We ran HSE06 on Al5CoTi2 in C2/m and found that its N(E) within ~0.2 eV of E_F is 0.368 states/eV per atom, its arithmetic mean of the Voigt and Reuss shear moduli is 71.55 GPa, its Young's modulus (Voigt–Reuss–Hill average) is 179.7 GPa, its Hill-averaged Poisson ratio is 0.256, its longitudinal wave speed c_L in a polycrystal is 7.364 km s⁻¹ and its transverse sound velocity v_t of the polycrystalline aggregate is 4.217 km s⁻¹.

We ran PBEsol on Zn12Mo in Im-3 and found that its lowest Γ-point phonon frequency excluding acoustic modes (imaginary reported as negative) is 39.71 cm⁻¹.

When SiGe in Pnnm is calculated with SevenNet-0 (machine-learned potential), the arithmetic mean of the Voigt and Reuss shear moduli is 33.91 GPa, the Young's modulus (Voigt–Reuss–Hill average) is 87.65 GPa, the Hill-averaged Poisson ratio is 0.292, the Vickers hardness (empirical model) is 5.120 GPa, the longitudinal wave speed c_L in a polycrystal is 5.488 km s⁻¹ and the transverse sound velocity v_t of the polycrystalline aggregate is 2.972 km s⁻¹.

We ran MACE-MPA-0 (machine-learned potential) on Sc4O in Cmce (under +1.2% shear between [001] and [010]) and found that its elastic strain energy is 0.392 meV/atom and its shearing stress is 0.536 GPa.

We ran PET-OMat-S (machine-learned potential) on Ni2Nb3Si3Ge in Cm and found that its lowest Γ-point phonon frequency excluding acoustic modes (imaginary reported as negative) is 101.5 cm⁻¹.

We ran r2SCAN on ScCr5 in C2/m and found that its K_0 is 193 GPa.

When Ag3RhSc4 in P4/mmm is calculated with HSE06, the E_form is -0.51 eV per atom.

When MoW2Ge6 in C222 is calculated with PBEsol, the E_form is -0.03 eV per atom.

We ran rVV10 on C10H18Br2N4S2Sn in P-1 (uniaxial strain ε = +1.2% along [010]) and found that its tension-positive uniaxial stress is 0.335 GPa.

When C10H4F2O2Se in Pnma is calculated with rVV10, the E_form is -0.30 eV per atom.

When ordered LiSn0.5Ge0.5S2 in Cm (-0.5% (100) biaxial strain) is calculated with HSE06, the atomic volume is 21.4 Å³ per atom.

We ran PBEsol on OsSrF6 in R-3m and found that its maximum local spin moment is 1.140 μB.

We ran PBEsol on Hf2NbB6 in P6/mmm and found that its C33 is 448.9 GPa, its C44 is 261.8 GPa, its Hill-averaged Poisson ratio is 0.170, its longitudinal wave speed c_L in a polycrystal is 7.696 km s⁻¹, its transverse sound velocity v_t of the polycrystalline aggregate is 4.855 km s⁻¹ and its Θ_D (elastic) is 750.2 K.

When C8H6O4S2W in P-1 (at 2 gigapascals) is calculated with SOGGA, the electron band mass is 2.89 mₑ.

When AuCo4 in I4/m (FM state) is calculated with HSE06, the magnetic moment per atom is 1.59 μ_B/atom.

We ran r2SCAN on Al2S3 in I41md (at the lattice parameters of Al2Se3) (remark: doubtful) and found that its hole effective mass (harmonic mean over directions) is 1.298 mₑ.

When VHfO4 in I-4m2 is calculated with PBEsol, the magnetic moment per atom is 0.16 μ_B/atom.

When MnV in Pm-3m is calculated with PBEsol, the K_0 is 265 GPa.

When Pt9Mn2Mg in P4/mmm is calculated with HISS, the magnetic moment per atom is 0.95 μ_B/atom.

When C9H5F3MoO3 in P1 is calculated with PET-OMat-S+D3(BJ) (machine-learned potential), the atomic volume is 12.1 Å³ per atom. Measurements on C9H5F3MoO3 (P1) find a volume of 12.06 Å³/atom (123 K, diffraction).

When ZrFeCoIn in F-43m is calculated with PBEsol, the lowest Γ-point phonon frequency excluding acoustic modes (imaginary reported as negative) is 199.0 cm⁻¹.

When MgPt4PdSb in P4/mmm is calculated with SCAN (remark: doubtful: it includes the strain energy of another functional's geometry), the E_form is -0.59 eV per atom.

We ran PET-MAD-S 1.6 (machine-learned potential) on ordered PbMg0.5Zn0.5Te2 in Pm (remark: without LO-TO splitting) and found that its top zone-centre optical mode is 270 cm⁻¹.

When Al3Rh2 in I4/mmm is calculated with AM05, the N(E) within ~0.2 eV of E_F is 0.558 states/eV per atom.